Calculated properties

Within DFT (PBEsol), GaAl2F9 (P4/mmm) is found to have a ΔE_f of -3.18 eV atom⁻¹.

Within r2SCAN meta-GGA, β′-AgZn (Pm-3m) (biaxially strained by -1.5% in the (001) plane) is found to have a crystal density of 9.272 g/cm^3, an average nearest-neighbour interatomic distance of 2.722 Å, a shortest Ag–neighbor distance in the first coordination shell of 2.722 Å, a longest Ag–neighbour distance in the first coordination sphere of 2.722 Å and an out-of-plane strain ε_⊥ for the (001) orientation of 2.847 %.

Within DFT (PBEsol), tetragonal PbTiO3 (P4mm) (biaxially strained by -1% in the (110) plane) is found to have a harmonic average of the effective mass of holes over crystal directions of 0.465 m0, a strain energy of 1.615 meV/atom and an average in-plane stress (tensile positive) of -1.960 GPa.

Within DFT (PBEsol), RuRhAl2 (Pm) is found to have a ΔE_f of -0.91 eV atom⁻¹.

Within PBEsol+D3, a sheet of GaSe (+1.5% biaxial strain in its plane) is found to have an E_vac − E_VBM of 5.81 eV.

GaAlBN3 (P3m1) (at 3 GPa) was studied in HSE06@PBE, where its computed VBM–CBM gap equals 4.69 eV.

ordered Rb0.5K0.5H2N (Pm) was studied in r2SCAN meta-GGA, where its volume equals 14.2 Å³ per atom.

Within r2SCAN meta-GGA, IrMn3N (Pm-3m) (remark: doubtful) is found to have a mean density of states in a window of roughly ±0.2 eV centred on E_F of 1.262 states/eV per atom.

Within PET-OMAD-S (machine-learned potential), Cd3STe2 (Cm) (biaxially strained by +2.4% in the (001) plane) is found to have a strain energy of 7.610 meV/atom and an average in-plane stress (tensile positive) of 1.647 GPa.

CTa2 (P-3m1) (at the lattice parameters of CV2) was studied in PW91, where its mean density of states in a window of roughly ±0.2 eV centred on E_F equals 0.375 states/eV per atom and its ⟨v_F⟩ equals 5.112 10⁵ m/s.

Within DFT (PBEsol), a two-dimensional crystal of PbSTe (remark: doubtful) is found to have a work function φ of 5.36 eV.

LiNbO3-type MnTiO3 (under 2 GPa pressure) was studied in MACE-MPA-0 (machine-learned potential), where its volume equals 11.3 Å³ per atom. In experiments on MnTiO3 (R-3) at ambient pressure, the volume is 10.89 Å³/atom (diffraction).

Within HSE06 hybrid DFT, ordered Mg0.5Zn0.5SiN2 (Pc) ([010] axis strained uniaxially by -1.2%) is found to have a computed VBM–CBM gap of 5.04 eV.

Within PET-OMat-S (machine-learned potential), ordered Mg0.5Zn0.5S0.75Te0.25 (P3m1) is found to have a volume of 24.0 Å³ per atom.

ordered Sc0.5In0.25Al0.25N (Pmmm) (under 15 GPa pressure) was studied in HSE06 hybrid DFT, where its computed VBM–CBM gap equals 1.94 eV.

LiAg2P (Fm-3m) was studied in DFT (PBEsol), where its volume equals 15.1 Å³ per atom.